Calculated properties

| crystal | space group | system | functional | remark | result | experimental value |
|---|---|---|---|---|---|---|
| InN | - | (110) film, about 11 Å thick | HSE06@PBE | - | ionization potential 5.93 eV | - |
| hexagonal niobium molybdenum selenide NbMoSe₄ | P6̄m2 | neutral vacant Mo site (Va_Mo), pure-element reservoirs, 24-atom supercell | rev-vdW-DF2 | - | formation energy 5.00 eV | - |
| Bi3SbSe6 | - | neutral Se vacancy (site 3 of 6) in a sheet, 20-atom cell | PBE+D3(BJ) | - | ionization potential 4.93 eV | - |
| HfCd | P4/nmm | (110) surface, 8.6 Å film | r²SCAN+D3(BJ) | - | surface energy 1.80 J/m2 | - |
| GaVC2 | P63mc | (11-20) surface, 6.6 Å film | GGA-PBEsol | - | mean distance to the nearest neighbour 1.889 Å; distance between the film's outermost nuclei 5.292 Å; shortest distance between two atoms 1.817 Å | - |
| L11 CuNi | - | (112̄0) surface plane, film thickness 4.9 Å | GGA-PBEsol | - | work function 4.55 eV | - |
| anhydrite (CaSO4) | Cmcm | (001) surface, 7.0 Å film | r²SCAN+D3(BJ) | - | electron affinity 1.20 eV | - |
| monoclinic ordered MoSe₁.₅Te₀.₅ | Cm | - | PET-OMat-S+D3(BJ) (machine-learned potential) | - | formation energy -0.57 eV/atom | - |
| HfZrS2Se2 | Cm | - | DFT-LDA | - | calculated smallest direct gap 0.444 eV | - |
| D019 Rh₃Mo | - | - | GGA-PBEsol | - | density of states within about 0.2 eV of the Fermi level 0.842 states/eV per atom | - |
| monoclinic ordered Sn₀.₅Ge₀.₅Se₀.₅Te₀.₅ | Pm | isolated sheet, 1L | HSE06@PBE | doubtful | ionization potential 4.87 eV | - |
| trigonal ordered In₀.₅Al₀.₅Sb₀.₅As₀.₅ | P3m1 | (112̄0) surface plane, film thickness 6.6 Å | r²SCAN+D3(BJ)-ATM | - | electron affinity 4.28 eV | - |
| MnBr2 | C2/m | Ag substituting for Mn, 1 in 12 | r²SCANh | - | calculated widest gap near the Fermi level 3.468 eV; calculated gap between filled and empty levels 0.322 eV; net spin moment of the cell 6 μB; largest spin moment on one atom 4.546 μB | MnBr2 (P-3m1): band gap 5.1 eV (film, 2 layers, 1.7 K, scanning tunnelling spectroscopy) |
| trigonal indium aluminum arsenide InAl₂As₃ | P3m1 | -1% biaxial epitaxial strain on (0001), i.e. {111} referred to the cubic parent cell | GGA-PBEsol | - | lattice constant a 4.069 Å; lattice constant c 10.12 Å | - |
| tetragonal ZrZn₄P₂As₂ | P4/mmm | Te atom occupying an As lattice site (Te_As) (4-fold site), doped with 12.5% tellurium | GGA-PBEsol | - | density of states within about 0.4 eV of the Fermi level 0.193 states/eV per atom | - |
| rhombohedral ordered Ga₀.₅Al₀.₅As₀.₅Sb₀.₅ | R3m | - | r2SCAN meta-GGA | - | hole mass (harmonic mean over directions) 0.149 m_e | - |
| NbO2 | I41/a | (110) surface, 6.9 Å film | GGA-PBE | - | mean distance to the nearest neighbour 1.943 Å; distance between the film's outermost nuclei 6.464 Å; shortest distance between two atoms 1.887 Å | - |
| rhombohedral potassium lutetium fluoride KLuF₄ | R3̄m | - | PET-MAD-S 1.6 (machine-learned potential) | - | shear modulus (Hill average) 30.75 GPa; Young's modulus (Hill average) 78.68 GPa; elastic constant C11 111.4 GPa; elastic constant C12 53.52 GPa; elastic constant C13 32.54 GPa; elastic constant C33 85.74 GPa | - |
| rhombohedral Ag-Cu-Al compound AgCuAl₂ | R3m | (112̄0) surface plane, film thickness 5.8 Å | vdW-DF | doubtful: it includes the strain energy of another functional's geometry | surface energy 0.92 J/m2 | - |
| monoclinic Al₂GaSc₂InN₆ | Cm | - | GGA-PBE | - | electron effective mass 0.32 m_e | - |
| orthorhombic palladium nickel germanide PdNiGe₂ | Pmn2₁ | (100) surface plane, film thickness 8.8 Å | SevenNet-l3i5 (machine-learned potential) | - | surface energy 0.99 J/m2 | - |
| orthorhombic rhodium iridium oxide RhIr₃O₈ | Cmmm | - | DFT-LDA | - | lattice constant a 6.271 Å; lattice constant b 6.295 Å; lattice constant c 6.242 Å | - |
| W | Im-3m | (110) surface, 11.3 Å film | GGA-PBE | - | surface energy 3.27 J/m2 | W (Im-3m): mean surface energy 2.9 J/m² |
| monoclinic yttrium gallium aluminum nitride YGaAl₂N₄ | C2/m | - | r2SCAN meta-GGA | - | shortest distance between two atoms 1.971 Å | - |